Simulation summary

CsCl-type AlIr
functional: PBEsol
remark: without LO-TO splitting
highest Γ-point phonon frequency: 292 cm-1

NaGe3 in Pm-3m, no. 221
functional: PBE+D3(BJ)
remark: without LO-TO splitting
highest Γ-point phonon frequency: 235 cm-1

In2Na in P63/mmc, no. 194
functional: LDA
remark: without LO-TO splitting
highest Γ-point phonon frequency: 168 cm-1

HfIr3 in Pm-3m
functional: r2SCAN
remark: without LO-TO splitting
highest Γ-point phonon frequency: 175 cm-1

WTaZr2N2 in P4mm, no. 99
functional: PBEsol
remark: without LO-TO splitting
highest Γ-point phonon frequency: 529 cm-1

delafossite ScCuO2 in R-3m, at 5 GPa
functional: PBEsol
remark: without LO-TO splitting
highest Γ-point phonon frequency: 719 cm-1

aluminum arsenide, (110) in-plane biaxial strain of -0.75%
functional: PBEsol
remark: without LO-TO splitting
highest Γ-point phonon frequency: 360 cm-1
lab value: unstrained AlAs (zinc blende, F-43m): highest zone-centre phonon 363 cm⁻¹ (Raman)

Mg3NF3 in Pm-3m, no. 221, (111) in-plane biaxial strain of +2.4%
functional: PET-OMAD-S (machine-learned potential)
remark: without LO-TO splitting
highest Γ-point phonon frequency: 570 cm-1

cubic lithium iodide, -1% axial strain in the [001] direction
functional: PBE
remark: without LO-TO splitting
highest Γ-point phonon frequency: 130 cm-1
lab value: LiI (Fm-3m): highest zone-centre phonon 144 cm⁻¹ (film, far-infrared transmission)

GaBAs2 in P-4m2, no. 115
functional: PBEsol
remark: without LO-TO splitting
highest Γ-point phonon frequency: 606 cm-1

L12 Cu3Pd, +1.6% biaxial strain parallel to (001), zero out-of-plane strain
functional: PBEsol
remark: without LO-TO splitting
highest Γ-point phonon frequency: 234 cm-1

hcp Mg in P63/mmc, at 0.5 GPa
functional: PBEsol
remark: without LO-TO splitting
highest Γ-point phonon frequency: 257 cm-1
lab value: Mg (hcp, P63/mmc) at ambient pressure: highest zone-centre phonon 7.23 THz (290 K, Γ3+ mode, from force-constant fit to measured phonon data)

AlB2P2As in I-4m2, no. 119
functional: LDA
remark: without LO-TO splitting
highest Γ-point phonon frequency: 707 cm-1

AlCuAgTa in P4mm, no. 99
functional: PBEsol
remark: without LO-TO splitting
highest Γ-point phonon frequency: 324 cm-1

YAs in Fm-3m, on the lattice of YSb
functional: BLYP
remark: without LO-TO splitting
highest Γ-point phonon frequency: 75 cm-1

Sc2Ge in P63/mmc, no. 194
functional: PET-OMAD-S (machine-learned potential)
remark: without LO-TO splitting
highest Γ-point phonon frequency: 259 cm-1

hexagonal molybdenum phosphide
functional: PBEsol
remark: without LO-TO splitting
highest Γ-point phonon frequency: 412 cm-1
lab value: highest zone-centre phonon 409 cm⁻¹ (single crystal, Raman at room temperature)

ScInAlN3 in P3m1
functional: PBEsol
remark: without LO-TO splitting
highest Γ-point phonon frequency: 662 cm-1

Ta2HfC3 in P-3m1, no. 164
functional: PET-OMat-S (machine-learned potential)
remark: without LO-TO splitting
highest Γ-point phonon frequency: 631 cm-1

AlB2-type MgB2 in P6/mmm
functional: PBEsol
remark: without LO-TO splitting
highest Γ-point phonon frequency: 694 cm-1

AlRu2Mo in P4/mmm, no. 123
functional: PBEsol
remark: without LO-TO splitting
highest Γ-point phonon frequency: 330 cm-1

wurtzite CdS in P63mc, at 6 GPa
functional: PBEsol
remark: without LO-TO splitting
highest Γ-point phonon frequency: 334 cm-1
lab value: CdS (F-43m): highest zone-centre phonon 246 cm⁻¹ (film, 4.1 nm, 100 K, in situ resonant Raman)

Cs2GeCl6 in Fm-3m
functional: PBEsol
remark: without LO-TO splitting
highest Γ-point phonon frequency: 295 cm-1

D022 Pd3In
functional: PET-OMAD-S (machine-learned potential)
remark: without LO-TO splitting
highest Γ-point phonon frequency: 202 cm-1